{"compound": "Y3Sc2InN6", "space_group": "Pmm2", "method": "DFT-PBEsol", "computed widest gap in the density of states around EF [eV]": 0.501, "computed electronic gap between occupied and empty levels [eV]": 0.501}
{"compound": "InP", "method": "DFT-r2SCAN", "computed widest gap in the density of states around EF [eV]": 1.029, "computed electronic gap between occupied and empty levels [eV]": 1.029, "expt.": "band gap 1.35 eV (300 K)"}
{"compound": "SSe", "space_group": "C2", "method": "DFT-PBE", "computed widest gap in the density of states around EF [eV]": 1.059, "computed electronic gap between occupied and empty levels [eV]": 1.059}
{"compound": "BBe2F2KO3", "space_group": "R32", "system": "neutral beryllium vacancy (VBe), 36-atom simulation cell", "method": "DFT-PBE", "computed widest gap in the density of states around EF [eV]": 3.549, "computed electronic gap between occupied and empty levels [eV]": 1.652, "expt.": "undoped BBe2F2KO3 (R32): optical gap 9.7 eV (7 K, lowest)"}